Computed values

Q: What does PBEsol give for Ba3ZrSn2O9 (space group P4/mmm)?
A: The polycrystalline transverse sound velocity is 3.747 km s⁻¹ and the Debye temperature ΘD from the average sound velocity is 510.8 K.

Q: What does r2SCAN give for Ni (Fmmm input geometry)?
A: The polycrystalline transverse sound velocity is 3.396 km s⁻¹ and the Debye temperature ΘD from the average sound velocity is 515.4 K.
Experimentally, it has a transverse speed of sound of 2990 m/s, or 2.99 km/s (polycrystal, unmagnetized) and a Debye temperature of 450 K (calorimetric, low-temperature limit).

Q: What does PET-OMat-S (machine-learned potential) give for CrTiNbN3 (space group P-3m1) (ordered P-3m1 structure with 33% unlike-atom pairs)?
A: The polycrystalline transverse sound velocity is 4.284 km s⁻¹ and the Debye temperature ΘD from the average sound velocity is 665.2 K.

Q: What does GFN1-xTB (tight binding) give for B3 AlP?
A: The polycrystalline transverse sound velocity is 4.122 km s⁻¹ and the Debye temperature ΘD from the average sound velocity is 491.2 K.
In experiments on AlP (F-43m), the Debye temperature is 687 K (300 K).

Q: What does optB88-vdW give for ScInGaN3 (space group Imm2)?
A: The polycrystalline transverse sound velocity is 3.121 km s⁻¹ and the Debye temperature ΘD from the average sound velocity is 429.7 K.

Q: What does PBEsol give for HgF2 (space group Fm-3m) (remark: doubtful)?
A: The polycrystalline transverse sound velocity is 1.238 km s⁻¹ and the Debye temperature ΘD from the average sound velocity is 173.3 K.

Task: estimate the PBE result for InGa2P3 (space group Imm2).
Answer: polycrystalline transverse sound velocity 3.175 km s⁻¹ and Debye temperature ΘD from the average sound velocity 371.0 K

Q: What does PBE give for Na2YTe2F (space group Cmmm)?
A: The polycrystalline transverse sound velocity is 2.207 km s⁻¹ and the Debye temperature ΘD from the average sound velocity is 238.4 K.

Task: estimate the PBEsol result for Al3As2Sb (space group I-4m2).
Answer: polycrystalline transverse sound velocity 2.987 km s⁻¹ and Debye temperature ΘD from the average sound velocity 338.8 K

Q: What does PBEsol give for Ba2ZrGeO6 (space group Amm2)?
A: The polycrystalline transverse sound velocity is 3.494 km s⁻¹ and the Debye temperature ΘD from the average sound velocity is 483.7 K.

Q: What does TPSS give for AlN (space group P63/mmc) (started as NiAs type)?
A: The polycrystalline transverse sound velocity is 6.763 km s⁻¹ and the Debye temperature ΘD from the average sound velocity is 1087 K.
Measurements on AlN (P63mc) find a transverse speed of sound of 6.396 km/s (single crystal, average of measured single-crystal elastic constants) and a Debye temperature of 967 K (from elastic constants, from the measured elastic constants of Gerlich).

Q: What does PBEsol give for tetragonal LiYO2 (remark: doubtful)?
A: The polycrystalline transverse sound velocity is 3.458 km s⁻¹ and the Debye temperature ΘD from the average sound velocity is 494.7 K.

Task: estimate the PBEsol result for ZrVMo2 (space group P2/m).
Answer: polycrystalline transverse sound velocity 2.422 km s⁻¹ and Debye temperature ΘD from the average sound velocity 323.2 K

Q: What does GFN1-xTB (tight binding) give for GaB4N5 (space group R3m)?
A: The polycrystalline transverse sound velocity is 7.054 km s⁻¹ and the Debye temperature ΘD from the average sound velocity is 1214 K.

Q: What does PBE give for BC8 Si?
A: The polycrystalline transverse sound velocity is 4.981 km s⁻¹ and the Debye temperature ΘD from the average sound velocity is 619.3 K.
Experiment gives it a Debye temperature of 517 K (polycrystal, calorimetric, low-temperature heat capacity). Experiment gives Si (Fd-3m) a transverse speed of sound of 5.35 km/s (298 K, isotropic average from elastic moduli).

Q: What does PBEsol give for Au?
A: The polycrystalline transverse sound velocity is 1.127 km s⁻¹ and the Debye temperature ΘD from the average sound velocity is 148.4 K.
Experimentally, it has a transverse speed of sound of 1200 m/s, or 1.2 km/s (293 K, hard-drawn) and a Debye temperature of 165 K (compiled low-temperature limit).

Q: What does Tersoff (force field) give for zinc-blende GaAs (space group F-43m)?
A: The polycrystalline transverse sound velocity is 2.694 km s⁻¹ and the Debye temperature ΘD from the average sound velocity is 316.1 K.
Experimentally, it has a transverse speed of sound of 3.35 km/s (single crystal, 300 K, piezoelectrically active shear mode) and a Debye temperature of 344 K (cubic).

Task: estimate the LDA result for GaAlSbAs (space group R3m).
Answer: polycrystalline transverse sound velocity 2.801 km s⁻¹ and Debye temperature ΘD from the average sound velocity 316.5 K

Q: What does PBEsol give for Mg2Cd2SeTe3 (space group Fmm2)?
A: The polycrystalline transverse sound velocity is 1.664 km s⁻¹ and the Debye temperature ΘD from the average sound velocity is 175.5 K.

Task: estimate the PBE+D3(BJ) result for Al3PAs2 (space group P3m1).
Answer: polycrystalline transverse sound velocity 3.585 km s⁻¹ and Debye temperature ΘD from the average sound velocity 424.2 K

Task: estimate the PBEsol result for Sr3TeO6 (space group R-3).
Answer: polycrystalline transverse sound velocity 2.776 km s⁻¹ and Debye temperature ΘD from the average sound velocity 376.5 K

Q: What does PET-OMAD-S (machine-learned potential) give for YScAuGa (space group P-43m)?
A: The polycrystalline transverse sound velocity is 1.844 km s⁻¹ and the Debye temperature ΘD from the average sound velocity is 225.7 K.

Q: What does PBEsol give for GaAl3Sb4 (space group Amm2)?
A: The polycrystalline transverse sound velocity is 2.544 km s⁻¹ and the Debye temperature ΘD from the average sound velocity is 273.7 K.

Q: What does PET-OMat-S (machine-learned potential) give for TaSiC2 (space group P3m1) (ordered P3m1 structure with 38% unlike-atom pairs)?
A: The polycrystalline transverse sound velocity is 3.255 km s⁻¹ and the Debye temperature ΘD from the average sound velocity is 468.6 K.

Task: estimate the PBEsol result for CoTi (space group Pm-3m) (remark: doubtful).
Answer: polycrystalline transverse sound velocity 2.741 km s⁻¹ and Debye temperature ΘD from the average sound velocity 394.4 K
Experimentally, it has a Debye temperature of 400 K (from elastic constants, quoted from Siethoff).

Q: What does PBEsol give for NiPt (space group P4/mmm) (same cell size and shape as NiFe)?
A: The polycrystalline transverse sound velocity is 3.041 km s⁻¹ and the Debye temperature ΘD from the average sound velocity is 461.6 K.

Task: estimate the PBE result for NiAl (space group P4/mmm) (same cell size and shape as TiAl).
Answer: polycrystalline transverse sound velocity 2.241 km s⁻¹ and Debye temperature ΘD from the average sound velocity 290.6 K

Task: estimate the PBE result for YN (space group F-43m).
Answer: polycrystalline transverse sound velocity 2.660 km s⁻¹ and Debye temperature ΘD from the average sound velocity 338.2 K

Task: estimate the PBEsol result for InAl2P2Sb (space group P3m1).
Answer: polycrystalline transverse sound velocity 2.933 km s⁻¹ and Debye temperature ΘD from the average sound velocity 333.6 K

Q: What does PBEsol give for Fe3Ge2 (space group P-6m2)?
A: The polycrystalline transverse sound velocity is 3.114 km s⁻¹ and the Debye temperature ΘD from the average sound velocity is 440.4 K.

Q: What does PBE+D3(BJ) give for Al3P2As (space group P3m1)?
A: The polycrystalline transverse sound velocity is 3.955 km s⁻¹ and the Debye temperature ΘD from the average sound velocity is 474.2 K.

Q: What does LDA give for TiMoSi2 (space group Pmmm)?
A: The polycrystalline transverse sound velocity is 3.788 km s⁻¹ and the Debye temperature ΘD from the average sound velocity is 525.1 K.